ScTeSe4 in C2/m, (100) surface by rev-vdW-DF2 => vacuum work function 6.1 eV
raspite (PWO) by HSE06 => calculated electronic band gap 3.9 eV; vs observed: optical gap = 3.75 eV (6 K, exciton band from reflectance with Kramers-Kronig analysis)
ZrNiSi in Pnma, (010) surface by RPBE => energy of adsorption of OH (GGA-RPBE) -1.78 eV
barium zirconium borate in R-3c by r2SCAN => r2SCAN electronic dielectric constant 3.28
Zr26IrP27 in Fm-3m by r2SCAN => B0 142 GPa
MgCd4Se5 in I-4, interstitial Cl by the study of a defect (r²SCAN+rVV10, against HSE06's band edges) => ΔHf of the defect at EF = E_VBM + Eg/2 in its most favorable growth limit 2.21 eV, energy to form the interstitial from its elemental reservoir at a mid-gap Fermi level 0.30 eV
Cu8Mg4Ge4PTe15 in Cm by HSEsol => ρ 5.45 g/cm³, E_compound − E_competing phases 42 meV per atom
LiNiSbO4 in Imma, (101) surface by r²SCAN+U => anion-site hydrogen adsorption energy ΔE_ads -0.66 eV